- Al5NP3As [Imm2]: DFT-HSE06 (remark: doubtful: it includes the strain energy of another functional's geometry) E_f -0.68 eV per atom
- Ge3Si5C8 [P3m1]: AK13 electron band mass 0.43 m₀
- AuCu5Sn2 [Amm2]: MACE-MPA-0 (machine-learned potential) lowest zone-centre optic mode frequency (negative when imaginary) 56.88 cm⁻¹
- MgCd3Hg2S6 [P3m1]: DFT-r2SCAN lowest zone-centre optic mode frequency (negative when imaginary) 20.31 cm⁻¹
- Ba3Sr [Pmm2]: DFT-HSE06 calculated band gap E_g 0.00 eV
- WC-type NbN [P-6m2], +1.2% shear strain between [11-20] and [0001]: DFT-r2SCAN DOS within ~0.2 eV of E_F 0.089 states/eV per atom, E_strain 1.104 meV per atom, shear stress σ_s 2.714 GPa
- Si3C [Imm2], -1.5% biaxial strain in the (001) plane: DFT-r2SCAN maximum first-shell bond length around silicon 2.286 Å, perpendicular strain ε_⊥ along the (001) normal 0.656 %
- Sr2Zn2In2CdGa3 [C2]: PET-OMat-S (machine-learned potential) speed of sound (shear waves, polycrystal) 1.745 km/s, Debye temperature Θ_D from the average sound velocity 200.6 K
- PdSn2 [Fm-3m]: r²SCAN-L E_f -0.30 eV per atom [lab value: PdSn2 (I41/acd): formation enthalpy = -150 kJ/mol (at 300 K, by direct drop calorimetry)]
- In2B2O4SeS [Cm]: SevenNet-0 (machine-learned potential) E_f -1.64 eV per atom
- Sc3Cu3SiGe2 [P-62m]: DFT-PBEsol (remark: without LO-TO splitting) highest Γ-point phonon frequency 312 cm⁻¹
- Cd4ZnS4Se [R3m]: DFT-PBEsol (remark: doubtful) static k value 10.1
- 3R-MoS2, -2.4% isotropic strain within the (0001) plane: HSE06+D3(BJ) calculated band gap E_g 1.59 eV
- Zr2TiFe3 [R-3m]: mTASK (remark: doubtful) magnetization M 0.60 Bohr magnetons per atom
- Pt5InAl4 [P4/mmm], in the unit cell of Rh5InAl4: DFT-HSE06 calculated band gap E_g 0.00 eV
- CdHgSe2 [Cm], +0.75% biaxial strain in the (001) plane: PET-MAD-S 1.6+D3(BJ) (machine-learned potential) (remark: without LO-TO splitting) highest Γ-point phonon frequency 185 cm⁻¹
- ScGa2Al2N5 [R3m]: HSE12 V/N 11.5 Å^3/atom
- PbSc2RuO6 [R3], +1% isotropic strain within the (0001) plane: r²SCAN+rVV10 magnetization M 0.20 Bohr magnetons per atom
- Ru2Ni [P-62m]: DFT-r2SCAN phonon contribution to the basal-plane electrical resistivity at room temperature 28.98 μΩ-cm, c-axis electron-phonon resistivity at room temperature 21.17 μΩ-cm, EPC constant λ 0.545, electron MFP at room temperature 3.033 nm
- TlCu2InCl6 [R-3], external pressure of 1 GPa: vdW-DF-cx (remark: doubtful: it relaxed to a cell whose proportions differ from the given one's by over 8%; without LO-TO splitting) highest Γ-point phonon frequency 283 cm⁻¹
- RaZrO3 [Pm-3m]: DFT-r2SCAN largest normal-mode wavenumber at the simulation cell's Brillouin-zone center 763.0 cm⁻¹
- Rb4Li2BiSb [Amm2], -1.5% uniaxial strain along [001]: DFT-PBEsol V/N 38.9 Å^3/atom
- Pb2OFBr [Cmme]: DFT-r2SCAN calculated band gap E_g 2.72 eV
- AgTlSSe [I2_12_12_1]: TASK calculated band gap E_g 0.00 eV